DFT results

We ran HSE on a (110) slab of ordered Hg0.5Zn0.5S0.5Se0.5 (P222_1) (16.3 Å slab) and found that its ionization potential is 6.13 eV. We ran HSE12s+SOC on the (11-20) surface of InAl4N2P3 (R3m) (7.3 Å film) and found that its ionization potential is 5.82 eV. We ran SCAN+rVV10 on a (100) slab of ZnBeS2 (Pna2_1) (6.2 Å slab) and found that its ionization potential is 6.55 eV. When a (010) slab of zinc metatitanate (ZnTiO3) (Cmc2_1) (13.7 Å slab) is calculated with LDA, the ionization potential is 6.39 eV. We ran PBE0@PBE on a sheet of Ge2SSe (Pmc21) (2 layers) (remark: doubtful) and found that its ionization potential is 5.10 eV. In experiments on Ge2SSe (alloy, Pnma), the ionisation energy is 5.6 eV (XPS). When the (10-10) surface of CsKNa2Te2 (P-3m1) (13.9 Å film) is calculated with WC, the ionization potential is 3.65 eV. When Cl replacing Br (next to 3 Mn) in a sheet of Mn2PbBr6 (1/18 substitution) is calculated with r²SCAN, the ionization potential is 6.70 eV. When a (11-20) slab of ordered PbS0.5Te0.5 (R3m) (8.5 Å slab) is calculated with MS0, the ionization potential is 4.82 eV. When a (010) slab of ordered Cd0.25Hg0.25Zn0.5Te (Cm) (11.1 Å slab) is calculated with HSE, the ionization potential is 5.65 eV. When a two-dimensional structure of Pt4VS3Se7 (Cm) (1-layer slab) is calculated with rVV10 (remark: doubtful), the ionization potential is 5.14 eV. When a two-dimensional structure of platinum diselenide (PtSe2) (R-3m) (1-layer slab) is calculated with rev-vdW-DF2, the ionization potential is 5.85 eV. When a (100) slab of HgCd2S2Te (Imm2) (12.9 Å slab) is calculated with HSE, the ionization potential is 6.01 eV. We ran r²SCAN+rVV10 on a two-dimensional structure of 3R-tungsten disulfide (R3m) (4 ML) (remark: doubtful) and found that its ionization potential is 5.40 eV. Measurements on WS2 (R3m) find an ionisation energy of 5.74 eV (film, 1 layer). We ran r²SCAN+D3(BJ)-ATM on the (100) surface of BaAgBi (P4/nmm) (10.0 Å film) and found that its ionization potential is 3.06 eV. We ran HSE03 on a (100) slab of Zn2AgBO4 (I-42m) (4.7 Å slab) and found that its ionization potential is 7.02 eV. When a two-dimensional structure of indium monosulfide (InS) (R-3m) (4 ML) is calculated with rVV10, the ionization potential is 6.01 eV. We ran r²SCAN on a (11-20) slab of ordered Ga0.25Al0.75As0.25Sb0.75 (P3m1) (10.7 Å slab) and found that its ionization potential is 5.21 eV. When a (010) slab of Al2InAs3 (Pmn2_1) (12.4 Å slab) is calculated with GGA-PBEsol, the ionization potential is 5.09 eV. We ran BLYP on the (001) surface of CsAuSe3 (C2/c) (10.6 Å film) and found that its ionization potential is 4.43 eV. When the (001) surface of MgBi2O6 (P42/mnm) (9.8 Å film) is calculated with LAK, the ionization potential is 7.10 eV. When a sheet of MnTe2S6 (C2/m) (1 layer) is calculated with HSEsol, the ionization potential is 5.92 eV. We ran GGA-PBEsol on the (100) surface of Li5CuO4 (P-1) (13.2 Å film) and found that its ionization potential is 4.28 eV. We ran LDA on a (100) slab of θ-alumina (C2/m) (11.5 Å slab) and found that its ionization potential is 7.15 eV. We ran HSE on a sheet of Ge2Sb4STe7 (Pm) (1 layer) (remark: doubtful) and found that its ionization potential is 5.81 eV.